Computed values

| Formula | Space group | System | Method | Remark | Result | experimental value |
|---|---|---|---|---|---|---|
| HgInSbS | Cm | - | M08-SO | - | calculated band gap 1.22 eV | - |
| TiSi$_{3}$C$_{4}$ | P-4m2 | P = 4 GPa | r²SCAN | without LO-TO splitting | top optical phonon 890 cm-1 | - |
| V$_{4}$W | R-3m | - | r²SCAN | - | density of states within about 0.2 eV of the Fermi level 1.373 states/eV per atom; Drude plasma energy (mean over directions) 6.693 eV; Drude plasma energy (in the basal plane) 6.919 eV; Drude plasma energy (along c) 6.216 eV; resistivity times mean free path, ρλ (mean over directions) 4.883 10⁻¹⁶ Ω m²; resistivity times mean free path, ρλ (in the basal plane) 4.510 10⁻¹⁶ Ω m² | - |
| Ge3Sn3S2Se4 | P-3m1 | - | r²SCAN | - | density 5.566 g/cm³; mean distance to the nearest neighbour 2.858 Å; lattice constant a 4.049 Å; lattice constant c 20.04 Å; mean distance from the Ge site to its 6 nearest neighbours 2.783 Å | - |
| Eu$_{2}$Pd$_{3}$ | Immm | - | PBEsol+SOC | - | density of states within about 0.2 eV of the Fermi level 2.959 states/eV per atom; largest spin moment on one atom 6.468 μB; largest orbital moment on one atom, in size 0.489 μB | - |
| TaRu$_{2}$Al | Fm-3m | in the unit cell of TaCo$_{2}$Al | r²SCAN | - | density of states within about 0.2 eV of the Fermi level 0.032 states/eV per atom | - |
| PtAg2Cu4 | I4/mmm | - | EAM (force field) | doubtful: it relaxed to a cell whose proportions differ from the given one's by over 8% | bulk modulus 107 GPa | - |
| BaZn2GeAl | I4mm | - | GGA-PBEsol | - | bulk modulus 58 GPa | - |
| CdMnP | P4/nmm | - | r²SCAN | - | volume 17.5 Å³/atom | - |
| KGaSe$_{2}$ | C2/c | - | DFT-LDA | doubtful: it relaxed to a cell whose proportions differ from the given one's by over 8% | hole mass (harmonic mean over directions) 0.642 m_e | - |
| IrAuSn4 | P4/mmm | - | r2SCAN-L | - | density of states within about 0.4 eV of the Fermi level 0.435 states/eV per atom | - |
| Sr$_{3}$TiAl$_{2}$O$_{9}$ | P-3m1 | under biaxial strain of +1% in the (0001) plane | MACE-MPA-0 (machine-learned potential) | - | volume 11.8 Å³/atom | - |
| CaPtN | P4$_{2}$/mmc | under biaxial strain of +4.5% in the (110) plane | HSE | without LO-TO splitting | top optical phonon 879 cm-1 | - |
| MoSeTe | R3m | under biaxial strain of -1.5% in the (0001) plane | r2SCAN+rVV10 | - | energy relative to the unstrained cell 6.331 meV/atom; mean in-plane stress, positive in tension -2.881 GPa | - |
| BaSrCu$_{2}$Ga$_{2}$ | P-3m1 | - | DFT-LDA | - | energy of formation -0.23 eV/atom | - |
| KAg$_{2}$SbSe$_{3}$S | Cm | - | GGA-PBEsol | doubtful: the gap is so narrow that the bands may be inverted | hole mass (harmonic mean over directions) 0.828 m_e | - |
| ScTiN2 | R-3m | - | vdW-DF-cx | - | density of states within about 0.2 eV of the Fermi level 0.326 states/eV per atom; mean Fermi velocity 5.761 10⁵ m/s | - |
| Ni3MgC | Pm-3m | - | HSE | - | highest zone-centre vibration of the computed cell 691.0 cm⁻¹ | - |
| Zr$_{2}$PdNiZn$_{2}$In$_{2}$ | P-4m2 | - | r²SCAN | - | density of states within about 0.2 eV of the Fermi level 0.356 states/eV per atom | - |
| Nb$_{4}$MoC$_{2}$N$_{3}$ | P-6m2 | - | HSE | - | density of states within about 0.2 eV of the Fermi level 0.287 states/eV per atom | - |
| yttrium pentaphosphide | P2$_{1}$/m | +1.6% uniaxial strain parallel to [010] | HSE | - | longest distance from Y to its first shell of neighbours 3.030 Å; mean transverse strain -0.375 % | - |
| Ba$_{2}$BeN$_{2}$ | I4/mmm | - | DFT-LDA | - | volume 19.4 Å³/atom | - |
| GaPSe$_{4}$ | P-42c | - | r2SCAN+D3(BJ) | - | volume 27.6 Å³/atom | - |
| La$_{2}$Rh$_{4}$CoNiB$_{2}$ | I4/mmm | - | r²SCAN | - | energy of formation -0.56 eV/atom | - |
| InB$_{2}$AlN$_{4}$ | I-4 | - | r²SCAN | - | hole mass (harmonic mean over directions) 1.255 m_e | - |
| BaLaCu2Sn2 | P-3m1 | - | MACE-MPA-0 (machine-learned potential) | - | shear modulus (Hill average) 25.45 GPa; Young's modulus (Hill average) 64.10 GPa; elastic constant C11 101.6 GPa; elastic constant C12 24.00 GPa; elastic constant C13 33.08 GPa; elastic constant C33 44.17 GPa | - |
| Cl₆LiRb₂Sb | #225 | - | CAM-B3LYP | - | calculated band gap 6.51 eV | - |
| γ′-trinickel aluminide | - | - | OFR2 | - | density of states within about 0.4 eV of the Fermi level 0.795 states/eV per atom; spin polarisation near the Fermi level -32.08 %; largest spin moment on one atom 0.280 μB | ordered moment = 0.075 μB (cubic Cu3Au type (L1_2), for Ni, magnetisation) |
| Ca2MgAl3 | R-3m | - | vdW-DF3-opt1 | - | density of states within about 0.2 eV of the Fermi level 0.548 states/eV per atom | - |
| HfNb$_{3}$Ru$_{2}$ | P4/mmm | - | PBEsol+DMFT | - | largest lasting moment of a d shell in the paramagnet 0.150 μB; largest instantaneous moment of a d shell 1.741 μB; mass enhancement of the quasiparticles 1.147 | - |
| Zr3TiN4O2 | Amm2 | - | AM05 | doubtful | hole mass (harmonic mean over directions) 0.572 m_e | - |
| irarsite (IrAsS) | P2$_{1}$3 | - | r²SCAN | - | static permittivity 16.9 | - |